Computed values

compound & symmetry & case & theory & remark & result & experiment \\
\hline
RbFe(SO$_{4}$)$_{2}$ & P-3, no. 147 & calculated at 300 K & r²SCAN+U & - & phonon thermal conductivity 1.9 W/m·K; lattice contribution to thermal conductivity in the isotopically pure limit 1.9 W/m·K; κ$_{L}$ at 100 nm grain size 1.6 W/m·K; heat-capacity-weighted anharmonic phonon linewidth as a percentage of frequency 3.2 & - \\
Ni$_{3}$Se$_{4}$O$_{10}$Cl$_{2}$ & C2/m, no. 12 & calculated at 300 K & r²SCAN+U & - & lattice thermal conductivity along the a axis 1.3 W/m·K & - \\
Na$_{3}$B$_{3}$O$_{5}$(OH)$_{2}$ & Pnma, no. 62 & calculated at 300 K & r²SCAN & - & lattice thermal conductivity along the a axis 2.6 W/m·K; κ$_{lat}$ (b axis) 2.4 W/m·K; c-axis lattice thermal conductivity 1.6 W/m·K & - \\
SrTc2O8 & R-3 & at 300 K & r²SCAN & - & lattice thermal conductivity along the a axis 1.5 W/m·K; κ$_{lat}$ (b axis) 1.5 W/m·K; c-axis lattice thermal conductivity 1.4 W/m·K & - \\
ZnGe(PO4)2 & C2/m & at 300 K & r²SCAN & - & lattice thermal conductivity along the a axis 3.6 W/m·K; c-axis lattice thermal conductivity 2.2 W/m·K & - \\
ThOs4As12 & Im-3 & at 300 K & r²SCAN & - & phonon thermal conductivity 5.1 W/m·K; κ$_{L}$ at 100 nm grain size 3.5 W/m·K; lattice thermal diffusivity 2.4 mm²/s & - \\
rhodium(III) sulfate & R-3, no. 148 & calculated at 600 K & r²SCAN & - & lattice thermal conductivity along the a axis 1.6 W/m·K; κ$_{lat}$ (b axis) 1.6 W/m·K; c-axis lattice thermal conductivity 1.6 W/m·K & - \\
Pd(SO4)2 & C2/m & at 300 K & r²SCAN+rVV10 & - & lattice thermal conductivity along the a axis 2.0 W/m·K; κ$_{lat}$ (b axis) 0.74 W/m·K; c-axis lattice thermal conductivity 17 W/m·K & - \\
triclinic zinc molybdate & - & calculated at 300 K & r²SCAN & - & lattice thermal conductivity along the a axis 1.6 W/m·K; κ$_{lat}$ (b axis) 1.4 W/m·K; c-axis lattice thermal conductivity 1.4 W/m·K & - \\
barium selenate & I4$_{1}$/a, no. 88 & calculated at 300 K & r²SCAN & - & lattice thermal conductivity along the a axis 1.7 W/m·K; κ$_{lat}$ (b axis) 1.7 W/m·K; c-axis lattice thermal conductivity 1.4 W/m·K & - \\
rhombohedral Ba2LaRuO6 & R-3 & calculated at 300 K & r²SCAN & - & phonon thermal conductivity 1.4 W/m·K; lattice contribution to thermal conductivity in the isotopically pure limit 1.4 W/m·K; κ$_{L}$ at 100 nm grain size 1.4 W/m·K; lattice thermal diffusivity 0.64 mm²/s; isochoric heat capacity Cv 2.22 MJ/(m³ K); heat-capacity-weighted anharmonic phonon linewidth as a percentage of frequency 4.2 & - \\
Sr$_{3}$Co(CN)$_{3}$ & P6$_{3}$/m, no. 176 & calculated at 300 K & r²SCAN & - & phonon thermal conductivity 2.8 W/m·K; lattice contribution to thermal conductivity in the isotopically pure limit 2.8 W/m·K; κ$_{L}$ at 100 nm grain size 2.1 W/m·K; lattice thermal diffusivity 1.6 mm²/s; heat-capacity-weighted anharmonic phonon linewidth as a percentage of frequency 1.9 & - \\
Ga$_{2}$Al$_{2}$As$_{2}$O$_{9}$ & Pbam, no. 55 & calculated at 300 K & r²SCAN & - & lattice thermal conductivity along the a axis 5.9 W/m·K; κ$_{lat}$ (b axis) 6.5 W/m·K & - \\
SrAl$_{2}$O(BO$_{3}$)$_{2}$ & R-3c, no. 167 & calculated at 300 K & r²SCAN & - & lattice thermal conductivity along the a axis 3.4 W/m·K; κ$_{lat}$ (b axis) 3.4 W/m·K; c-axis lattice thermal conductivity 2.7 W/m·K & - \\
cubic magnesium phosphide & - & calculated at 300 K & r²SCAN & - & phonon thermal conductivity 7.1 W/m·K; κ$_{L}$ at 100 nm grain size 4.0 W/m·K; lattice thermal diffusivity 4.2 mm²/s & - \\
Cr(BF$_{4}$)$_{2}$ & C2/c, no. 15 & calculated at 300 K & r²SCAN+U & - & phonon thermal conductivity 1.1 W/m·K; lattice contribution to thermal conductivity in the isotopically pure limit 1.1 W/m·K; heat-capacity-weighted anharmonic phonon linewidth as a percentage of frequency 5.1 & - \\
Zr(SO4)2 & Pnma & at 300 K & r²SCAN & - & phonon thermal conductivity 1.5 W/m·K; lattice contribution to thermal conductivity in the isotopically pure limit 1.5 W/m·K; κ$_{L}$ at 100 nm grain size 1.4 W/m·K; lattice thermal diffusivity 0.67 mm²/s; heat-capacity-weighted anharmonic phonon linewidth as a percentage of frequency 3.2 & - \\
trigonal CsFeMo2O8 & P-3 & calculated at 300 K & r²SCAN+U & - & phonon thermal conductivity 1.4 W/m·K; lattice contribution to thermal conductivity in the isotopically pure limit 1.4 W/m·K; κ$_{L}$ at 100 nm grain size 1.3 W/m·K; lattice thermal diffusivity 0.81 mm²/s; heat-capacity-weighted anharmonic phonon linewidth as a percentage of frequency 4.3 & - \\
BaSb$_{2}$B$_{2}$O$_{7}$ & R32, no. 155 & calculated at 300 K & r²SCAN & - & lattice thermal conductivity along the a axis 2.0 W/m·K; κ$_{lat}$ (b axis) 2.0 W/m·K; c-axis lattice thermal conductivity 1.1 W/m·K & - \\
YBO$_{2}$Te & Cmc2$_{1}$, no. 36 & calculated at 300 K & r²SCAN & - & lattice thermal conductivity along the a axis 6.2 W/m·K; c-axis lattice thermal conductivity 11 W/m·K & - \\
Dy2Co(SO4)2(TeO3)2 & P-1 & at 300 K & r²SCAN+U & - & phonon thermal conductivity 2.2 W/m·K; lattice contribution to thermal conductivity in the isotopically pure limit 2.2 W/m·K; κ$_{L}$ at 100 nm grain size 1.8 W/m·K; lattice thermal diffusivity 1.0 mm²/s; heat-capacity-weighted anharmonic phonon linewidth as a percentage of frequency 2.3 & - \\
Cs$_{3}$B$_{6}$H$_{12}$S$_{4}$Br & P6$_{3}$mc, no. 186 & calculated at 300 K & r²SCAN & - & phonon thermal conductivity 0.37 W/m·K; lattice contribution to thermal conductivity in the isotopically pure limit 0.38 W/m·K; κ$_{L}$ at 100 nm grain size 0.34 W/m·K; lattice thermal diffusivity 0.28 mm²/s; heat-capacity-weighted anharmonic phonon linewidth as a percentage of frequency 2.2 & - \\
thallium(I) orthoborate & P6$_{3}$/m, no. 176 & calculated at 300 K & r²SCAN & - & c-axis lattice thermal conductivity 1.3 W/m·K & - \\
aragonite-type strontium carbonate & - & calculated at 600 K & r²SCAN & - & lattice thermal conductivity along the a axis 2.1 W/m·K & - \\
TlZr$_{2}$(PO$_{4}$)$_{3}$ & R-3c, no. 167 & calculated at 300 K & r²SCAN & - & phonon thermal conductivity 1.5 W/m·K; lattice contribution to thermal conductivity in the isotopically pure limit 1.5 W/m·K; κ$_{L}$ at 100 nm grain size 1.4 W/m·K; lattice thermal diffusivity 0.79 mm²/s; heat-capacity-weighted anharmonic phonon linewidth as a percentage of frequency 3.4 & - \\
SbB$_{3}$O$_{6}$ & C2, no. 5 & calculated at 600 K & r²SCAN & - & phonon thermal conductivity 3.6 W/m·K; lattice contribution to thermal conductivity in the isotopically pure limit 3.7 W/m·K; κ$_{L}$ at 100 nm grain size 3.1 W/m·K; lattice thermal diffusivity 1.2 mm²/s; heat-capacity-weighted anharmonic phonon linewidth as a percentage of frequency 3.5 & - \\
silicon & Ia-3, no. 206 & calculated at 300 K & r²SCAN & metallic, and in good metals electrons carry most of the heat; the lattice part leaves out scattering by electrons, so may be too high & phonon thermal conductivity 35 W/m·K; lattice thermal diffusivity 19 mm²/s & thermal conductivity = 20 W/(m K) (polycrystal, 300 K, measured total) \\
LiOH·H2O & C2/m & at 300 K & r²SCAN+rVV10 & - & phonon thermal conductivity 6.9 W/m·K; lattice contribution to thermal conductivity in the isotopically pure limit 6.9 W/m·K; lattice thermal diffusivity 2.5 mm²/s; heat-capacity-weighted anharmonic phonon linewidth as a percentage of frequency 2.9 & - \\
potassium lutetium double phosphate & P2$_{1}$/m, no. 11 & calculated at 300 K & r²SCAN & - & phonon thermal conductivity 1.2 W/m·K; lattice contribution to thermal conductivity in the isotopically pure limit 1.2 W/m·K; κ$_{L}$ at 100 nm grain size 1.0 W/m·K; lattice thermal diffusivity 0.58 mm²/s; heat-capacity-weighted anharmonic phonon linewidth as a percentage of frequency 3.3 & - \\
rubidium vanadyl phosphate & P2$_{1}$2$_{1}$2$_{1}$, no. 19 & calculated at 600 K & r²SCAN+U & - & lattice thermal conductivity along the a axis 0.86 W/m·K & - \\